With DFT-PBEsol, we obtain for BaAg₂ (space group No. 65) (remark: doubtful) a near-Fermi-level density of states (DOS, window half-width ≈ 0.4 eV) of 0.403 states/eV per atom.
With DFT-HSE06, we obtain for the (100) surface of SrTcO3 (space group C2/m) (12.2 Å film) a conduction band minimum below the vacuum level of 2.49 eV.
With rVV10, we obtain for Ru_Si in CdI2-type SiS₂ (1 out of 9) a substitutional energy of 0.77 eV.
Calculations on a two-dimensional (2D) nanosheet of 1T-TaS₂ (space group No. 164) (number of layers: 1) with PET-OMAD-S (machine-learned potential) (remark: doubtful: it includes the strain energy of another functional's geometry) yield a heat of formation of -1.09 eV/atom.
Calculations on Cs₃Rb₂CuBi₂ (space group No. 166) with DFT-HSE06 yield an elastic constant C44 of 3.46 GPa, a Poisson's ratio (Voigt–Reuss–Hill average) of 0.300, a polycrystalline P-wave velocity of 2.047 km/s, an aggregate shear-wave velocity VS of 1.094 km/s and a Debye temperature from elastic constants of 102.3 K.
With DFT-HSE06, we obtain for Ba2BiNbO6 (space group C2/m) a calculated width of the largest electronic gap close to EF of 3.094 eV and a calculated energy of the lowest unoccupied state relative to the highest occupied state of 3.094 eV. In experiments on Ba2BiNbO6 (double perovskite, R-3), the band gap is 2.8 eV (film, 300 K, UV-vis-NIR absorption).
With TASK, we obtain for v_I× (site 1 of 3) in Y₂H₂BrI₃ (space group No. 156) (32-atom host supercell) a total magnetization of the cell of 1.009 μB and a highest spin magnetic moment among all atomic sites of 0.165 μB.
With HSEsol, we obtain for Al₂TeS (space group No. 123) a volume per atom of 20.7 Å³/atom.
Calculations on the (100) Cs₂ReFBr₅ surface (space group No. 107) (11.2 Å thick film) with r²SCAN+D3(BJ) (remark: not the ground state) yield a conduction band minimum below the vacuum level of 4.43 eV.
Calculations on the (010) surface of Y2PdCuAl4 (space group Amm2) (4.2 Å film) with DFT-HSE06 yield a work function Φ of 3.72 eV.
With DFT-r2SCAN, we obtain for HfNbCN (space group No. 156) a unit cell dimension a of 3.122 Å and a cell parameter along the c axis of 10.85 Å.
With DFT-r2SCAN, we obtain for the (010) Ti₃MoCo₂Si₃ surface (space group No. 38) (10.7 Å thick film) a near-Fermi-level density of states (DOS, window half-width ≈ 0.2 eV) of 0.725 states/eV per atom.